Simulation summary

When SnRuSc (P-62m) is calculated with r²SCAN, the shear modulus is 50 GPa and the Young's modulus (Y) is 133 GPa.
When GeSiTe3 (P2_1/c) is calculated with r2SCAN+rVV10, the shear modulus is 8 GPa and the Young's modulus (Y) is 19 GPa.
When half-Heusler PtScSb (F-43m) is calculated with r2SCAN+rVV10, the shear modulus is 62 GPa and the Young's modulus (Y) is 159 GPa.
We ran r2SCAN+rVV10 on La2C3N6 (C2/m) and found that its shear modulus is 29 GPa and its Young's modulus (Y) is 80 GPa.
We ran r²SCAN on full-Heusler InMnCu2 and found that its shear modulus is 38 GPa and its Young's modulus (Y) is 101 GPa.
We ran r²SCAN on SnO2 (tin dioxide) (Pbcn) and found that its shear modulus is 96 GPa and its Young's modulus (Y) is 248 GPa. Measurements on SnO2 (P42/mnm) find a shear modulus of 98 GPa (polycrystal, ultrasonic) and a Young's modulus of 263 GPa (298 K).
When Sc2Zr8O19 (P-4m2) is calculated with r²SCAN, the shear modulus is 84 GPa and the Young's modulus (Y) is 222 GPa.
We ran r2SCAN+rVV10 on PdY3 (Pnma) and found that its shear modulus is 19 GPa and its Young's modulus (Y) is 51 GPa.
We ran r²SCAN on In4Ni2Sc3 (P-6) and found that its shear modulus is 56 GPa and its Young's modulus (Y) is 140 GPa.
We ran r²SCAN on Mo2Ce2C3 (C2/m) and found that its shear modulus is 87 GPa and its Young's modulus (Y) is 217 GPa.
We ran r2SCAN+rVV10 on Sc4Sb2O (I4/mmm) and found that its shear modulus is 44 GPa and its Young's modulus (Y) is 113 GPa.
We ran r²SCAN on PtCs2As2 (Cmcm) and found that its shear modulus is 9 GPa and its Young's modulus (Y) is 23 GPa.